hexagonal CaYPt4Sn2 (P-6m2) by PET-MAD-S 1.6 (machine-learned potential) → cell volume per atom 20.4 Å3/atom
rhombohedral Ca4MgTe5 (R-3m) by HSE06 hybrid DFT → cell volume per atom 31.1 Å3/atom
Ca4MnHgO6 (C2/m) by HSE06 hybrid DFT → cell volume per atom 13.3 Å3/atom
orthorhombic ordered Li2BaAs1.5P0.5 (Amm2) by DFT-LDA → cell volume per atom 20.2 Å3/atom
roterbärite (CuPdBiSe3) by HSE06 hybrid DFT → cell volume per atom 23.6 Å3/atom [experiment: volume = 22.66 Å³/atom (diffraction)]
monoclinic Sc8Ir2CuAu3In2 (Pm) by SevenNet-l3i5 (machine-learned potential) → cell volume per atom 19.7 Å3/atom
cubic BaNbO3 by GGA-PBEsol → cell volume per atom 13.5 Å3/atom [experiment: volume = 13.18 Å³/atom (diffraction)]
orthorhombic ordered Mg0.5Zn0.5Se (Pmc2_1) by GGA-PBEsol → cell volume per atom 24.2 Å3/atom
Mg6ZnGa (P4/mmm) by GGA-PBEsol → cell volume per atom 19.8 Å3/atom
tetragonal Ag9Cu (P4/m) by PET-OMAD-S (machine-learned potential) → cell volume per atom 16.1 Å3/atom
Nb2WCo4Ag (Pmmm) by r2SCAN meta-GGA → cell volume per atom 13.4 Å3/atom
orthorhombic PdPtF8 (Imm2) by HSEsol → cell volume per atom 12.6 Å3/atom
CoNi2Cu2Al5 (P4mm) by r2SCAN meta-GGA → cell volume per atom 12.1 Å3/atom
trigonal GeTe2 (P-3m1) by rVV10 → cell volume per atom 29.4 Å3/atom
Ti4Mo5 (Fmmm) by r2SCAN meta-GGA → cell volume per atom 16.0 Å3/atom
hexagonal BaAlGaO4 (P6_3) by SOGGA11 → cell volume per atom 16.4 Å3/atom